Mn2Co3Au3 (Pmmm) was studied in SOGGA11, where its ΔE_f equals 0.00 eV/atom.
Sc4TaP5 (Immm, #71) was studied in r2SCAN-L (remark: doubtful: it includes the strain energy of another functional's geometry), where its ΔE_f equals -1.42 eV/atom.
Within r2SCAN meta-GGA, CaSrSc4O8 (P-31m) is found to have a ΔE_f of -3.35 eV/atom.
Ti2GaC (R3m, #160) was studied in SevenNet-l3i5 (machine-learned potential), where its ΔE_f equals -0.78 eV/atom.
Ta4W2Mo3 (P-3m1, #164) was studied in rSCAN (remark: doubtful: it includes the strain energy of another functional's geometry), where its ΔE_f equals -0.15 eV/atom.
CaHfN2 (I41/amd, #141) was studied in AM05 (remark: doubtful: it includes the strain energy of another functional's geometry), where its ΔE_f equals -1.54 eV/atom.
Cs5LiSbAs (R3m) was studied in PET-OMat-S (machine-learned potential), where its ΔE_f equals -0.38 eV/atom.
Within MS0, Sc2ZnSb4 (P-4m2, #115) is found to have a ΔE_f of -0.53 eV/atom.
Within HSE06 hybrid DFT, Cd2SeTe (Pmmn) (remark: doubtful: it includes the strain energy of another functional's geometry) is found to have a ΔE_f of -0.47 eV/atom.
Within GAM, Ba4Cu8SnBiAs6 (I-42m, #121) is found to have a ΔE_f of -0.18 eV/atom.
Within WC, Sc7Ni2Te2 (Imm2, #44) (remark: doubtful: it includes the strain energy of another functional's geometry) is found to have a ΔE_f of -0.67 eV/atom.
La4RuAu3 (Pmm2) was studied in r2SCAN meta-GGA, where its ΔE_f equals -0.75 eV/atom.
I-Cu2WS4 (I-42m) was studied in r2SCAN-L (remark: doubtful: it includes the strain energy of another functional's geometry), where its ΔE_f equals -0.55 eV/atom.
Cu2TiTe3 (P21/m, #11) was studied in r2SCAN+D3(BJ) (remark: doubtful: it includes the strain energy of another functional's geometry), where its ΔE_f equals -0.45 eV/atom.
VSn4 (I-42m, #121) was studied in rMS-RPBEl (remark: doubtful: it includes the strain energy of another functional's geometry), where its ΔE_f equals -0.02 eV/atom.
Ca4Ir4Si3Ge (R3, #146) was studied in r2SCAN meta-GGA, where its ΔE_f equals -0.75 eV/atom.
Within r2SCAN meta-GGA, Ba2SnWS6 (Pmn21, #31) is found to have a ΔE_f of -1.26 eV/atom.
Within MACE-MPA-0 (machine-learned potential), Zr5Se3S (Cm) is found to have a ΔE_f of -1.19 eV/atom.
TlLiZnS2 (I-4m2, #119) was studied in AM05, where its ΔE_f equals -0.85 eV/atom.
RhSn2 (Fddd, #70) was studied in BEEF-vdW (remark: doubtful: it includes the strain energy of another functional's geometry), where its ΔE_f equals -0.31 eV/atom.
Within MACE-MPA-0 (machine-learned potential), Sr2Ti2O5 (Pmmm, #47) is found to have a ΔE_f of -3.05 eV/atom.
Sc2Rh4ZnAl (R-3m, #166) was studied in r2SCAN meta-GGA, where its ΔE_f equals -1.01 eV/atom.
Within r2SCAN-L, AgInSiSe4 (I-4, #82) is found to have a ΔE_f of -0.49 eV/atom.
LiGe2P3 (Cc) was studied in MS2 (remark: doubtful: it includes the strain energy of another functional's geometry), where its ΔE_f equals -0.22 eV/atom.
Ag3AuSe2 (R32, #155) was studied in r2SCAN-L (remark: doubtful: it includes the strain energy of another functional's geometry), where its ΔE_f equals -0.10 eV/atom. Experimentally, Ag3AuSe2 (I4132) has a formation enthalpy of -77 kJ/mol (at 298 K, by galvanic cell measurements).
Within DFT (PBEsol), Sc2Zn (I4/mmm) is found to have a ΔE_f of -0.22 eV/atom.
KScBi2O6 (R3, #146) (R3 order with 38% unlike pairs) was studied in r2SCAN meta-GGA, where its ΔE_f equals -1.91 eV/atom.
Within r2SCAN+rVV10, Sc4PbAsTe2 (P2/m, #10) is found to have a ΔE_f of -1.24 eV/atom.
Cs2KPb2Cl8 (P-1) was studied in AM05 (remark: doubtful: it includes the strain energy of another functional's geometry), where its ΔE_f equals -1.55 eV/atom.
Within MS0, Mg2SnSe4 (Fd-3m, #227) is found to have a ΔE_f of -0.89 eV/atom.
Within DFT (PBEsol), Ag2CuSn (Fm-3m) is found to have a ΔE_f of 0.08 eV/atom.
Hf4WCN4 (I4mm, #107) was studied in MS0, where its ΔE_f equals -1.20 eV/atom.